DFT results

orthorhombic scandium tungstate / hybrid DFT (HSE06) / theoretical direct gap Eg^dir: 5.85 eV / density ρ: 4.37 g/cc / formation energy ΔEcp relative to the most competing phases: -56 meV per atom [experimental value: density 4440 kg/m³]
Ag2HgSiO4 (Fmm2) / hybrid DFT (HSE06) / theoretical direct gap Eg^dir: 1.51 eV
triclinic CaGe2O5 (P-1) / hybrid DFT (HSE06) / theoretical direct gap Eg^dir: 4.64 eV / density ρ: 4.82 g/cc / formation energy ΔEcp relative to the most competing phases: 3 meV per atom [experimental value: CaGe2O5 (phase not stated): density 4.86 g/cm³]
MgCdTeSe (R3m) / hybrid DFT (HSE06) / theoretical direct gap Eg^dir: 1.80 eV
SrNb6O16 (Amm2) / hybrid DFT (HSE06) / theoretical direct gap Eg^dir: 3.79 eV
rhombohedral CdAl4P4Se (R3m) / hybrid DFT (HSE06) / theoretical direct gap Eg^dir: 3.13 eV
Tl2Hg3Te4 (C2/c) / r²SCANh / theoretical direct gap Eg^dir: 1.65 eV / theoretical band gap in the presence of spin-orbit coupling: 1.48 eV / density ρ: 8.24 g/cc / formation energy ΔEcp relative to the most competing phases: -7 meV per atom [experimental value: optical gap 0.9 eV (at an unstated temperature)]
tetragonal TlAgCd2Se4 (I-42m) / DFT (r2SCAN) / theoretical direct gap Eg^dir: 0.16 eV
orthorhombic AgMg2GaTe4 (Pmn21) / hybrid DFT (HSE06) / theoretical direct gap Eg^dir: 2.18 eV / theoretical band gap in the presence of spin-orbit coupling: 1.94 eV
orthorhombic Cu2ZnAlF7 (Imma) / hybrid DFT (HSE06) / theoretical direct gap Eg^dir: 2.22 eV
monoclinic SrAs2O4 (C2/m) / r²SCAN+rVV10 / theoretical direct gap Eg^dir: 4.02 eV
monoclinic Hg3SeS2 (Cc) / hybrid DFT (HSE06) / theoretical direct gap Eg^dir: 0.15 eV / theoretical band gap in the presence of spin-orbit coupling: 0.11 eV / density ρ: 7.61 g/cc / formation energy ΔEcp relative to the most competing phases: 3 meV per atom
orthorhombic BiGaO4 (Cmmm) / hybrid DFT (HSE06) / theoretical direct gap Eg^dir: 0.85 eV
Bi2SiO5 (Cmc21) / hybrid DFT (HSE06) / theoretical direct gap Eg^dir: 4.06 eV / theoretical band gap in the presence of spin-orbit coupling: 3.73 eV / density ρ: 7.74 g/cc / formation energy ΔEcp relative to the most competing phases: 22 meV per atom
NaGdS2 (R-3m) / hybrid DFT (HSE06) / theoretical direct gap Eg^dir: 3.24 eV [experimental value: NaGdS2 (R-3m): band gap 3.76 eV (doped, band edge in photoluminescence excitation)]
rhombohedral BaTiO3 (R3m) / hybrid DFT (HSE06) / theoretical direct gap Eg^dir: 4.51 eV / theoretical band gap in the presence of spin-orbit coupling: 4.10 eV / density ρ: 5.98 g/cc / formation energy ΔEcp relative to the most competing phases: -29 meV per atom [experimental value: BaTiO3 (perovskite, P4mm): band gap 3.3 eV (approximate); BaTiO3 (tetragonal, P4mm): smallest direct gap 3.13 eV (single crystal, 298 K, from k^2 extrapolation, optical absorption edge), density 5.9988 g/cm³ (single crystal, 298 K)]
orthorhombic MgSn2O5 (Cmcm) / hybrid DFT (HSE06) / theoretical direct gap Eg^dir: 3.76 eV
cubic copper vanadium telluride (Cu3VTe4) (P-43m) / hybrid DFT (HSE06) / theoretical direct gap Eg^dir: 1.40 eV / density ρ: 5.85 g/cc / formation energy ΔEcp relative to the most competing phases: 57 meV per atom
monoclinic AgZn2O(BO3) (P21/c) / hybrid DFT (HSE06) / theoretical direct gap Eg^dir: 2.96 eV / theoretical band gap in the presence of spin-orbit coupling: 2.94 eV / density ρ: 5.26 g/cc / formation energy ΔEcp relative to the most competing phases: 15 meV per atom
cubic platinum pernitride (PtN2) (Pa-3) / hybrid DFT (HSE06) / theoretical direct gap Eg^dir: 2.82 eV
rhombohedral magnesium zirconate (MgZrO3) (R-3) / hybrid DFT (HSE06) / theoretical direct gap Eg^dir: 6.22 eV / theoretical band gap in the presence of spin-orbit coupling: 6.20 eV
CuScSnS3 (Cmc21) / hybrid DFT (HSE06) / theoretical direct gap Eg^dir: 2.14 eV / theoretical band gap in the presence of spin-orbit coupling: 1.90 eV
monoclinic CsSmW2O8 (C2/c) / hybrid DFT (HSE06) (remark: 4f levels left out) / theoretical direct gap Eg^dir: 5.14 eV
kawazulite (Bi2Te2Se) / hybrid DFT (HSE06) / theoretical direct gap Eg^dir: 0.50 eV [experimental value: band gap 0.3 eV]
monoclinic Mg3SeS2 (Cc) / hybrid DFT (HSE06) / theoretical direct gap Eg^dir: 4.08 eV / theoretical band gap in the presence of spin-orbit coupling: 4.02 eV
monoclinic Y2O3 (C2/m) / hybrid DFT (HSE06) / theoretical direct gap Eg^dir: 5.84 eV / theoretical band gap in the presence of spin-orbit coupling: 5.62 eV / density ρ: 5.49 g/cc / formation energy ΔEcp relative to the most competing phases: 48 meV per atom [experimental value: density 5.43 g/cm³ (monoclinic); Y2O3 (Ia-3): optical gap 5.61 eV (polycrystal, Tauc analysis of the UV absorption edge), band gap 5.6 eV (approximate)]
monoclinic KAgTeS3 (P21/c) / hybrid DFT (HSE06) / theoretical direct gap Eg^dir: 2.73 eV / theoretical band gap in the presence of spin-orbit coupling: 2.65 eV [experimental value: KAgTeS3 (β): band gap 2.4 eV]
orthorhombic YInTe3 (Cmc21) / hybrid DFT (HSE06) / theoretical direct gap Eg^dir: 1.39 eV / theoretical band gap in the presence of spin-orbit coupling: 1.09 eV
monoclinic Ga2AlTe3 (C2/m) / hybrid DFT (HSE06) / theoretical direct gap Eg^dir: 1.96 eV
cubic thallium tantalum selenide (Tl3TaSe4) (I-43m) / hybrid DFT (HSE06) / theoretical direct gap Eg^dir: 2.79 eV
orthorhombic CsSbTeO6 (Imma) / hybrid DFT (HSE06) / theoretical direct gap Eg^dir: 3.00 eV
Sr2SnSe4 (Ama2) / hybrid DFT (HSE06) / theoretical direct gap Eg^dir: 2.89 eV / theoretical band gap in the presence of spin-orbit coupling: 2.77 eV